Calculated properties

We ran r²SCAN on a (112)-oriented surface of LiAu7 (space group I4/mmm, no. 139) and found that its γ_surf is 0.94 J m-2.
When Pr2Ti3O8Cl2 (space group Pbcn, no. 60) is calculated with r²SCAN, the G-modulus is 49 GPa and the modulus of elasticity is 125 GPa.
We ran r²SCAN on TaMoB2 (space group P21/m) and found that its formation energy per atom is -0.70 eV atom⁻¹.
We ran the study of adsorption in HSE06+D4 (starting from r²SCAN's structures) on a (010)-oriented surface of ordered In0.75Ga0.25N (space group Pmn21, no. 31) and found that its HSE06+D4 adsorption energy of sulfur is -0.76 eV.
We ran r²SCAN on LaMnSb2 (space group P4/nmm, no. 129) (remark: the magnetic order is undecided) and found that its magnetic moment is 0.00 μB/atom.
We ran r²SCAN+D4 on MoBTe3 (space group P-3m1, no. 164) and found that its G-modulus is 28 GPa and its modulus of elasticity is 66 GPa.
When the (010) surface of BiBeB3O7 (space group Pc) is calculated with r²SCAN, the γ_surf is 1.06 J m-2.
When Mn3O2(TeO3)2 (space group C2/m, no. 12) is calculated with r²SCAN+U+rVV10, the volume is 13.7 A^3/atom.
We ran r²SCAN+rVV10 on gamma′-V2O5 (space group Pnma) and found that its volume is 13.1 A^3/atom. In the lab, V2O5 (Pmmn) shows a volume of 12.80 Å³/atom (292 K, diffraction).
We ran r²SCAN on CuSeO4 (space group P-1, no. 2) and found that its volume is 13.9 A^3/atom.
We ran r²SCAN on RbHf5N6 (space group P-3m1, no. 164) and found that its volume is 13.0 A^3/atom.
We ran r²SCAN+U+rVV10 on Ni(BF4)F (space group Pnma, no. 62) and found that its computed min. direct gap is 4.27 eV.
When Ni4O3 (space group P4/mmm, no. 123) is calculated with r²SCAN, the mass density is 7.20 g/cm^3, the decomposition energy (negative if stable) is 55 meV atom⁻¹, the E_coh per atom is 4.82 eV atom⁻¹ and the electronic DOS g(EF) is 0.15 per eV per atom.
When Li18CaMg2Hf6Zr6N24 (space group C2/m) is calculated with HSE, the computed energy gap is 2.04 eV.
We ran band alignment in G0W0 (on r²SCAN's bands) on a (110)-oriented surface of RuSi2 (space group Cmce, no. 64) and found that its E_vac − E_VBM at the G0W0 level is 5.15 eV.
When a (100)-oriented surface of BaSrSiO4 (space group P212121, no. 19) is calculated with r²SCAN, the γ_surf is 0.92 J m-2.
When the (310) surface of cubic perovskite BaNbO3 (space group Pm-3m) is calculated with r²SCAN, the γ_surf is 1.46 J m-2.
We ran r²SCAN on CaCu3O4 (space group Pm-3n, no. 223) and found that its formation energy per atom is -1.40 eV atom⁻¹.
When a (101)-oriented surface of La4Pd2ThTe8 (space group P21, no. 4) (slab: large) is calculated with the study of adsorption in HSE06+D4 (starting from r²SCAN+rVV10's structures), the energy of adsorption of CO from the D4-corrected HSE06 hybrid functional is -1.02 eV.
When RuTeSe (space group Pbca, no. 61) is calculated with DD-r²SCANH with spin-orbit coupling, the difference between the lowest direct and fundamental band gaps (E_dir − Eg) in DD-r2SCANH is 0.09 eV.
When CuNbMoO6 (space group P21, no. 4) is calculated with HSE, the computed min. direct gap is 1.68 eV.
We ran r²SCAN on CsSbSe2 (space group P21/c) and found that its formation energy per atom is -0.85 eV atom⁻¹.
We ran r²SCAN+rVV10 on Li2Mg3BeIn2Te8 (space group P1, no. 1) and found that its bulk modulus B is 34 GPa.
We ran r²SCAN+U+rVV10 on GeMoO5 (space group P4/n, no. 85) and found that its computed min. direct gap is 3.23 eV.
We ran r²SCAN on MgFeIr (space group P4/nmm, no. 129) (remark: the magnetic order is undecided) and found that its magnetic moment is 1.16 μB/atom.
We ran r²SCAN+rVV10 on BeP2 (space group C2/c, no. 15) and found that its formation energy per atom is -0.40 eV atom⁻¹.
We ran r²SCAN on a (100)-oriented surface of ZnGaAl2SiN5 (space group P21, no. 4) and found that its γ_surf is 2.09 J m-2.
When BaMgTe2 (space group Pnma) is calculated with r²SCAN, the volume is 37.0 A^3/atom.
We ran r²SCAN on In12Ga4BiP15 (space group P-4m2, no. 115) and found that its decomposition energy (negative if stable) is 28 meV atom⁻¹.
When Bi2Mo3O12 (space group Pbcn, no. 60) (spin-restricted) is calculated with r²SCAN, the formation energy per atom is -1.89 eV atom⁻¹.
When Nb11ReSi24 (space group C222, no. 21) is calculated with r²SCAN, the bulk modulus B is 189 GPa.
We ran r²SCAN on α-OsP4 (space group P21/c, no. 14) and found that its volume is 15.5 A^3/atom.